Simulation summary

compound; space group; system; method; remark; result; experiment
orthorhombic Nd2Zr3O8Cl2; Pbcn, #60; -; r2SCAN+rVV10; 4f moments left out; net magnetization 0.00 Bohr magnetons per atom; -
Ba2V3O9; P21; -; r2SCAN+U; -; "G-modulus 31 GPa; Young's modulus 77 GPa"; -
monoclinic Mg2TeO5 (100) surface; C2/c, #15; -; DFT (r2SCAN); -; ionization energy 6.96 eV; -
orthorhombic ordered Mg0.5Cd0.5Se; Pmn2_1, #31; light: 450, lifetime: 1, gap: HSE06, bands: semilocal, hole mobility: 10; a photovoltaic cell's simulation (drift-diffusion from r2SCAN+rVV10 and HSE06, with an input set by hand); with an input set by hand; "η_PV (450 nm laser illumination) 57.2 %; open-circuit photovoltage under laser excitation at 450 nm 1.89 V; short-circuit current per unit incident power under 450 nm laser illumination 353 mA/W; J–V curve fill factor at a laser wavelength of 450 nm 86 %"; -
PbS2; P-3m1; -; r2SCAN+rVV10; -; cell volume per atom 24.3 Å³ per atom; -
monoclinic InAlTe3; Cc, #9; -; HSEsol; -; cell volume per atom 33.3 Å³ per atom; -
triclinic Cs2SiO2(OH)2; P-1, #2; -; DFT (r2SCAN); -; cell volume per atom 17.0 Å³ per atom; -
orthorhombic TaFeGe; Pnma, #62; -; r2SCAN+DMFT at 600 K with a fixed double counting, paramagnetic; -; "E_g (DMFT, paramagnetic) 0.0 eV; instantaneous local moment from dynamical mean-field theory 2.005 μ_B; long-time local moment from DMFT 1.16 μ_B"; -
tetragonal MnNi6Al; P4/mmm, #123; -; DFT (r2SCAN); -; cell volume per atom 11.1 Å³ per atom; -
trigonal AgAlS2; P3m1, #156; -; hybrid DFT (HSE06); -; calculated smallest valence-to-conduction band separation at the same k-point 2.94 eV; AgAlS2 (chalcopyrite, I-42d): band gap 3.13 eV
rhombohedral TlDySe2; R-3m, #166; -; hybrid DFT (HSE06); 4f levels left out; calculated smallest valence-to-conduction band separation at the same k-point 2.54 eV; -
rhombohedral Bi8Te3; R-3m, #166; -; rev-vdW-DF2; -; "D_calc 8.79 g/cm³; decomposition energy (negative if stable) 9 meV atom⁻¹; N(E_F) 0.07 per eV per atom"; -
orthorhombic SrAu3Ga2; Pnma, #62; no spin; DFT (r2SCAN); -; ΔE_f -0.56 eV/atom; -
tetragonal MgNi4As2; P4_2/mnm, #136; -; PBEsol+DMFT at 600 K with a fixed double counting, paramagnetic; -; "E_g (DMFT, paramagnetic) 0.0 eV; mass enhancement m*/m from DFT+DMFT 1.38; Sommerfeld coefficient γ per formula unit from DMFT 12.9 mJ/(mol K²); maximum root-mean-square z component of the instantaneous local moment in DMFT 0.99 μ_B; largest long-lived local moment along one axis in paramagnetic DMFT 0.07 μ_B"; -
monoclinic CrMnSi2 (10-2) surface; P2_1, #4; -; DFT (r2SCAN); -; vacuum work function 4.46 eV; -
scheelite-type ScVO4; I4_1/a, #88; -; r2SCANh; -; calculated band gap 3.72 eV; ScVO4 (I41/amd): optical gap 3.49 eV (77 K, lowest band of the luminescence excitation spectrum)
tetragonal YNi4P2; P4_2/mnm, #136; -; PBEsol+DMFT at 600 K with a fixed double counting, paramagnetic; -; "E_g (DMFT, paramagnetic) 0.0 eV; mass enhancement m*/m from DFT+DMFT 1.36; Sommerfeld coefficient γ per formula unit from DMFT 13.6 mJ/(mol K²); maximum root-mean-square z component of the instantaneous local moment in DMFT 1.01 μ_B; largest long-lived local moment along one axis in paramagnetic DMFT 0.08 μ_B"; -
tetragonal ZnBeSe2; I-42d, #122; -; DFT (r2SCAN); -; net magnetization 0.00 Bohr magnetons per atom; -
double perovskite Ba2NiMoO6; -; -; r2SCAN+U; -; "maximum on-site magnetic moment 1.72 μ_B; volume magnetization μ_0M 0.00 T; E(lowest non-FM order) − E(FM) -14.3 meV per magnetic atom"; ordered moment 2.04 μB (for Ni, by neutron diffraction, on a powder)
cubic Cs3Bi; Fm-3m, #225; -; hybrid DFT (HSE06); -; "calculated smallest valence-to-conduction band separation at the same k-point 1.19 eV; calculated band gap with SOC 0.38 eV"; band gap 0.55 eV (β)
Ba2Ir3O8; P-1; -; DFT (r2SCAN); -; cell volume per atom 15.2 Å³ per atom; -
BiV5O10; P1; -; r2SCAN+U; -; cell volume per atom 11.4 Å³ per atom; -
rhombohedral Ag2ZrTeO6 (11-23) surface; R-3, #148; -; DFT (r2SCAN); -; ionization energy 5.19 eV; -
monoclinic Rb2PbS2; P2_1/c, #14; -; r2SCANh; -; cell volume per atom 35.9 Å³ per atom; -
α-GeTe; R3m, #160; -; r2SCAN+rVV10; -; net magnetization 0.00 Bohr magnetons per atom; -
MgInAlTe4; I-4; -; r2SCAN+rVV10; -; "D_calc 4.79 g/cm³; decomposition energy (negative if stable) -2 meV atom⁻¹; atomization energy per atom 3.25 eV/atom"; -
stannite Cu2ZnGeS4; I-42m; -; AFQMC on cohesion (with the RPA's size correction); -; "AFQMC atomization energy per atom 3.691 eV/atom; proportion of the cohesion energy arising from correlation effects 48 %"; -
InGeSe; R-3m; -; DFT (r2SCAN); -; cell volume per atom 28.2 Å³ per atom; -
α-CuV2O6; P-1, #2; -; r2SCAN+rVV10; -; cell volume per atom 10.7 Å³ per atom; -
tetragonal LaRh2B2C; I4/mmm, #139; -; DFT (r2SCAN); -; ΔE_f -0.67 eV/atom; -
Bi3Te4; R-3m; -; the RPA on formation and cohesion (on r2SCAN's orbitals); -; "E_coh (RPA) 2.50 eV/atom; formation energy E_f at the RPA level -0.15 eV/atom"; -
Zr5Pb3; P63/mcm; (10-10) surface; DFT (r2SCAN); -; vacuum work function 4.21 eV; -